Formula & Space group & Case & Theory & Remark & Calculated band gap [eV] & measured \\
\hline
alpha-quartz germanium oxide & #152 & +1.5% uniaxial strain along [1-100] & DFT-HSE06 & - & 5.5 & unstrained GeO2 (hexagonal, quartz type, P3121): band gap 6.6 eV \\
monoclinic molybdenum oxide tetrafluoride & #15 & - & DFT-HSE06 & - & 5.6 & - \\
tetragonal Ta$_{5}$Cr$_{4}$Co & #123 & - & OFR2 & - & 0.0 & - \\
orthorhombic MgHg$_{2}$ZnTe$_{4}$ & #25 & -3% uniaxial strain along [001], other dimensions held & DFT-PBEsol & - & 0.4 & - \\
tetragonal Ta$_{5}$WMn$_{4}$ & #123 & at 3 GPa & HISS & - & 0.0 & - \\
monoclinic Ag$_{2}$HgSiSeTe$_{3}$ & #8 & Cm order with 50% unlike pairs & MGGAC & - & 0.0 & - \\
orthorhombic In$_{4}$GaAsSb$_{4}$ & #44 & - & DFT-HSE06 & - & 0.2 & - \\
monoclinic PbBi$_{2}$Te$_{2}$Se$_{2}$ & #10 & - & N12-SX & - & 0.8 & - \\
tetragonal SnGeSi$_{6}$ & #82 & -1.2% biaxial strain in the (100) plane & CAM-B3LYP & - & 3.5 & - \\
InScB2N4 & I-42m & - & DD-r²SCANH & - & 3.4 & - \\
orthorhombic La$_{2}$AuCu & #26 & - & HSEsol & - & 0.0 & - \\
monoclinic Cd$_{6}$S$_{3}$SeTe$_{2}$ & #8 & - & DFT-HSE06 & - & 1.2 & - \\
tetragonal SrAuIn$_{2}$Ge & #107 & - & DFT-PBEsol & - & 0.0 & - \\
cubic HfNi$_{4}$Cd & #216 & - & DFT-HSE06 & - & 0.0 & - \\
BeHg4Se3S2 & Imm2 & at 1 GPa & DFT-HSE06 & - & 0.4 & - \\
zircon-type ytterbium orthoarsenate & - & +1.5% uniaxial strain along [001] & DFT-HSE06 & 4f levels left out & 5.9 & - \\
tetragonal MnPd$_{8}$ & #139 & spins ferromagnetic & DFT-HSE06 & - & 0.0 & - \\
monoclinic Al$_{3}$In$_{2}$P$_{2}$Sb$_{3}$ & #8 & - & B1WC & - & 1.5 & - \\
tetragonal Co$_{2}$PtPd & #123 & +1% uniaxial strain along [001], other dimensions held & DFT (LDA) & - & 0.0 & - \\
rhombohedral Co$_{4}$Ga$_{3}$Ge & #146 & - & DFT-HSE06 & - & 0.0 & - \\
orthorhombic Ba$_{2}$WO$_{5}$ & #62 & +1.5% biaxial strain in the (001) plane & HSE12s & - & 4.5 & unstrained Ba2WO5 (Pnma): band gap 3.9 eV (powder, UV-vis diffuse reflectance) \\
cubic scandium(III) oxide & #206 & - & DFT-HSE06 & - & 5.7 & band gap 6.3 eV \\
rhombohedral InAlS$_{3}$ & #161 & +2% biaxial strain in the (0001) plane & GW (G0W0@PBE) & - & 2.3 & - \\
Rh4Zn3Sb & I4/mmm & - & LDA (VWN) & - & 0.0 & - \\